tetragonal LiZnPS4 in I-4 was studied in HSE06, where its theoretical energy band gap equals 3.85 eV. Experimentally, it has a band gap of 3.38 eV (powder, optical gap).
cubic CsSnCl3 was studied in HSE06, where its theoretical energy band gap equals 1.30 eV. When CsSnCl3 (Pm-3m) is measured, the band gap is 2.83 eV (cubic perovskite, powder, 300 K, UV-visible diffuse reflectance).